Computed values

Calculations on TaNO [C2/m] with DFT (PBE) yield a minimum nearest-neighbour distance of 1.923 Å. With r2SCAN meta-GGA, we obtain for a (11-20) thin film of SrAlGe (approximately 11 Å thick, indexed in the unit cell of the ordered structure) a calculated band gap of 0.00 eV. With DFT (PBE), we obtain for the (100) surface of Al2NP [P-4m2] (12.4 Å film) a surface formation energy of 0.82 J m⁻². Calculations on a free-standing 2D crystal of trigonal GeSSe [P3m1] (number of layers: 3) with HSE06 hybrid DFT (remark: doubtful: the step to a band edge, which was taken from another method's bands, may not hold here) yield an E<sub>vac</sub> − E<sub>CBM</sub> of 5.98 eV. Calculations on orthorhombic AgCuPdSn [Pmn2<sub>1</sub>] with PET-MAD-S 1.6 (machine-learned potential) yield a bulk elastic modulus of 106 GPa. With optB86b-vdW, we obtain for La3Y [P63/mmc] (remark: doubtful: it includes the strain energy of another functional's geometry) an E<sub>form</sub> of 0.04 eV atom⁻¹. With DFT (PBE), we obtain for the (10-10) surface of Hf3Sb2S3 [P-62m] (12.5 Å film) (remark: doubtful: it includes the strain energy of another functional's geometry) a surface formation energy of 1.04 J m⁻². With LAK, we obtain for a neutral C vacancy in Hf2NbCN2 [P3m1] (24-atom cell) a density of electronic states g(E) within roughly 0.4 eV on either side of the Fermi level of 0.300 states/eV per atom. With SCC-DFTB (tight binding), we obtain for the (111) surface of Ag [Fm-3m] (9.6 Å film) a density of electronic states g(E) within roughly 0.2 eV on either side of the Fermi level of 0.358 states/eV per atom. With vdW-DF-C09, we obtain for the (0001) surface of hcp Ni [P63/mmc] (8.0 Å film) a total magnetic moment per atom of 0.65 Bohr magnetons per atom. With PET-OMAD-S (machine-learned potential), we obtain for the neutral Ge vacancy in orthorhombic ordered PtGe<sub>0.5</sub>Si<sub>0.5</sub> [Pmma] (32-atom cell, chemical potentials of the pure elements) a defect formation energy of 1.18 eV. Calculations on the (11-20) face of trigonal HgCdSTe [P3m1] (film 4.4 angstroms in thickness) with SCAN yield an E<sub>vac</sub> − E<sub>CBM</sub> of 3.76 eV. Calculations on anduoite (ruthenium diarsenide) with DFT (PBEsol) yield a unit-cell edge length a of 5.426 Å, a b-axis lattice constant of 6.167 Å, a lattice parameter c of 2.966 Å, a ρ<sub>calc</sub> of 8.397 g cm⁻³, an avg. NN distance r<sub>NN</sub> of 2.434 Å and a minimum nearest-neighbour distance of 2.434 Å. As measured, it has a = 5.41, b = 6.17 Å (on the paper's own axes) and a density of 8.25 g/cm³ (marcasite, from X-ray cell). With RPBE+D3, we obtain for monoclinic In<sub>6</sub>As<sub>5</sub>Sb [Cm] (remark: doubtful: it includes the strain energy of another functional's geometry) an E<sub>form</sub> of -0.21 eV atom⁻¹. Calculations on the (11-20) face of trigonal TiMoC [P3m1] (film 4.5 angstroms in thickness) with DFT (PBE) yield a surface formation energy of 2.91 J m⁻². With PET-MAD-S 1.6 (machine-learned potential), we obtain for orthorhombic Ti<sub>2</sub>TaMoSi<sub>4</sub> [Pmm2] a V/N of 14.8 Å³/atom. Calculations on triclinic Cs<sub>4</sub>Na<sub>3</sub>LiSi<sub>2</sub>O<sub>8</sub> [P1] with MACE-MPA-0 (machine-learned potential) yield a bulk elastic modulus of 29 GPa. With PET-OMat-S (machine-learned potential), we obtain for neutral interstitial Li in tetragonal HfZrGeSnO<sub>8</sub> [I-4] (24-atom cell, chemical potentials of the pure elements) a defect formation energy of 0.19 eV. With PBE0@PBE, we obtain for the (100) surface of ZrO2 [P42/nmc] (3.6 Å film) an E<sub>vac</sub> − E<sub>CBM</sub> of 1.59 eV. In experiments on ZrO2 (phase not stated), the electron affinity is 2.4 eV. With DFT (PBEsol), we obtain for the (010) face of monoclinic ScCu<sub>2</sub>InO<sub>4</sub> [C2/m] (film 4.9 angstroms in thickness) a calculated band gap of 0.73 eV. Calculations on a neutral C-on-Si antisite (next to 4 Ge) in trigonal Si<sub>3</sub>CGe<sub>2</sub> [P3m1] (simulation box of 24 atoms) with RPBE yield a density of electronic states g(E) within roughly 0.4 eV on either side of the Fermi level of 0.124 states/eV per atom. Calculations on the (110) face of chalcopyrite copper gallium selenide [I-42d] (film 5.9 angstroms in thickness) with DFT (PBE) yield a VBM depth below vacuum of 5.28 eV. With PET-MAD-S 1.6 (machine-learned potential), we obtain for the (11-20) face of hexagonal BiPd [P6<sub>3</sub>/mmc] (film 8.5 angstroms in thickness) a surface formation energy of 0.79 J m⁻². Calculations on a (11-20) film of AuPdSn2 (about 8 Å thick, with Pb for the outermost Sn) with r2SCAN meta-GGA yield a work function of 4.14 eV.